DFT results

* NbW7 (space group Im-3m): MACE-MPA-0 (machine-learned potential) formation energy -0.03 eV/atom
* Ti2InB (space group P63/mmc): PBEsol bulk modulus 113 GPa
* Hf4SiGe3S4 (space group I-42m): PBEsol density 9.033 g/cm³, mean distance to the nearest neighbour 2.608 Å, lattice constant a 5.043 Å, lattice constant c 15.73 Å, mean distance from Si to its 8 nearest neighbours 2.655 Å, mean distance from Ge to its 8 nearest neighbours 2.662 Å
* α-cristobalite silica (space group P41212), at a pressure of 3 GPa: HSE06@PBE calculated band gap 7.70 eV [experiment: SiO2 (quartz, P3121) at ambient pressure: band gap 9.0 eV (approximate)]
* half-Heusler HfPtGe (space group F-43m): LDA lowest optical phonon at the zone centre (negative if imaginary) 177.1 cm⁻¹, mean electronic relative permittivity 16.83, long-wavelength refractive index (mean over directions) 4.102, birefringence (extraordinary less ordinary index) 0.000
* 3R-tungsten diselenide: GFN1-xTB (tight binding) (remark: doubtful: it relaxed to a cell whose proportions differ from the given one's by over 8%) volume 18.7 Å³/atom [experiment: WSe2 (P63/mmc): volume 20.15 Å³/atom (diffraction)]
* In3P2As (space group I-4m2): LDA formation energy -0.20 eV/atom
* YC6 (space group Pm-3m): r2SCAN volume 9.5 Å³/atom
* W2Ta (space group I4/mmm): r2SCAN volume 16.5 Å³/atom
* V2WCN2 (space group P3m1): PBEsol density 9.913 g/cm³, mean distance to the nearest neighbour 2.086 Å, lattice constant a 2.792 Å, lattice constant c 8.082 Å, mean distance from the V site to its 6 nearest neighbours 2.082 Å
* PdTe2 (space group P-3m1), +2.4% biaxial strain in the (0001) plane, other dimensions held: PBEsol (remark: without LO-TO splitting) highest zone-center phonon 172 cm-1
* AgAl3 (space group I4/mmm): AM05 volume 16.4 Å³/atom